Simulation summary

crystal	space group	lab value	method	remark	theoretical electronic band gap [eV]
As1 Ca4 Li2 O2 Sb1	P4/mmm, #123	-	HSE06 hybrid DFT	-	1.10
F2 O3 Sn4	R3, #146	-	TASK	-	3.04
K1 Nb1 O2	P-6m2, #187	-	HSE06 hybrid DFT	-	1.81
Cs2 Ge3 Hf3 O16 Rb1 Sb1	Cmc2_1, #36	-	r2SCANh	-	5.18
O4 Pr1 Ta1	C2/c, #15	-	HSE06 hybrid DFT	4f levels left out	5.67
Bi2 Ca1 Na4	P2_1/m, #11	-	HSE06+D3	-	0.66
gamma2-Mn5Al8	R3m, #160	-	r2SCAN meta-GGA	-	0.00
Nb1 O4 Sc1	I-4m2, #119	Nb1 O4 Sc1 (monoclinic wolframite-type, P2/c): band gap 4.8 eV (powder, UV-vis diffuse reflectance)	HSE06 hybrid DFT	-	3.55
Cu2 Ge1 O4 Zn1	P2/m, #10	-	HSE06 hybrid DFT	-	2.10
Cd3 Ga1 S1 Sb1 Se2	Pmm2, #25	-	r2SCAN meta-GGA	-	0.65
NaAl2GeAs	P3m1	-	HSE06 hybrid DFT	-	0.79
Ge1 Ru1 Sc2	F-43m, #216	-	HSE06 hybrid DFT	-	0.54
Al2Ge7Se	I-4m2	-	r2SCAN+rVV10	-	0.07
Cu2 Nb2 O12 Ti3	P-1, #2	-	HSE06 hybrid DFT	-	1.75
Al2 B2 H3 O9 Y1	P3, #143	-	HSE06 with spin-orbit coupling	-	7.39
As2 In2 S1 Se2 Zn3	Imm2, #44	-	DD-r2SCANH with spin-orbit coupling	-	1.24